Ti6ZnAl2 in No. 12 was studied in r2SCAN, where its calculated E_g equals 0.0 eV.

Within r²SCAN+rVV10, Rb2CeSc2S6 in No. 12 is found to have a calculated E_g of 1.4 eV.

Within HSE06, lanthanum zinc titanate in No. 148 is found to have a calculated E_g of 4.8 eV. In experiments on La2ZnTiO6 (P21/c), the band gap is 3.9 eV (powder, diffuse reflectance).

Within HSE06, C14H18N12NiO8 in No. 2 is found to have a calculated E_g of 3.7 eV.

Within r2SCAN, Sc2Hf2Zr in No. 166 is found to have a calculated E_g of 0.0 eV.

Tl2PbZrTe4 in C2/c was studied in r²SCAN+rVV10, where its calculated E_g equals 0.5 eV.

Within r2SCAN, WPt6In in No. 123 is found to have a calculated E_g of 0.0 eV.

Within r2SCAN, YFe2Al2C in No. 123 is found to have a calculated E_g of 0.0 eV.

Sr2UAmO6 in No. 14 was studied in HSE06, where its calculated E_g equals 2.9 eV.

Within GW (G₀W₀@r²SCAN), 3R-MoS2 in R3m is found to have a calculated E_g of 1.4 eV.

Gd10S19 in No. 86 was studied in HSE06, where its calculated E_g equals 1.2 eV.

AgHgF3 in No. 161 was studied in r2SCAN, where its calculated E_g equals 0.3 eV.